trigonal Ga2BP3 [P3m1] by DFT-PBEsol -> hole mass (harmonic mean over directions) 0.240 m_e, shear modulus (Hill average) 65.54 GPa, Young's modulus (Hill average) 161.5 GPa, elastic constant C11 183.3 GPa, elastic constant C12 54.04 GPa
monoclinic chromium diarsenide (CrAs2) [C2/m], +4.5% uniaxial strain along [001] by DFT-HSE06 -> volume 15 Å³ per atom
SrLaAgAl [F-43m], on the lattice of SrLaAgSn by DFT-r2SCAN -> resistivity at 300 K 55 μΩ cm
triclinic AuO2F6 [P-1], at 3 GPa by rVV10 -> largest spin moment on one atom 0.318 μB
orthorhombic ZrNi5 [Cmmm] by DFT-PBEsol -> lowest optical phonon at the zone centre (negative if imaginary) 137.8 cm⁻¹
cubic NbRhSb [F-43m] by DFT (LDA) -> volume 19 Å³ per atom
cubic YCu4In [F-43m] by PET-OMAD-S (machine-learned potential) (remark: without LO-TO splitting) -> top optical phonon 258 cm⁻¹
chalcopyrite MgSiAs2 [I-42d], +1.5% biaxial strain in the (001) plane by SevenNet-l3i5+D3(BJ) (machine-learned potential) (remark: without LO-TO splitting) -> top optical phonon 375 cm⁻¹
zinc-blende ZnS [F-43m], +2% uniaxial strain along [001] by DFT-PBEsol -> static permittivity 9 [lab value: unstrained ZnS (F-43m): static permittivity 8.32 (experimental value quoted from earlier work)]
tetragonal TaCuGeSi [P4/nmm] by optB88-vdW -> volume 15 Å³ per atom
tetragonal LiGa3As2Te2 [P-4m2] by DFT-PBEsol -> bulk modulus 44 GPa
tetragonal Rb2BeO2 [I4/mmm] by MACE-MPA-0 (machine-learned potential) -> shear modulus (Hill average) 8.17 GPa, Young's modulus (Hill average) 21.93 GPa, elastic constant C11 36.42 GPa, elastic constant C12 13.35 GPa, elastic constant C13 15.53 GPa, elastic constant C33 49.84 GPa
monoclinic AuGaSeS [C2] by DFT-r2SCAN -> hole mass (harmonic mean over directions) 0.615 m_e, highest zone-centre vibration of the computed cell 358.3 cm⁻¹, energy of mixing from AuGaSe2 and AuGaS2 in the I-42m structure -1.622 meV/atom
tetragonal copper selenophosphate (Cu3PSe4) [I-42m] by optPBE-vdW -> calculated band gap 0.0 eV [lab value: Cu3PSe4 (Pmn21): band gap 1.35 eV (optical band gap)]
cubic NaLaAuBi [F-43m] by DFT-r2SCAN -> energy of formation -0.8 eV per atom
La3Au3SbP2H3 [R3] by PBEsol+D3(BJ) (remark: doubtful: it includes the strain energy of another functional's geometry) -> energy of formation -0.8 eV per atom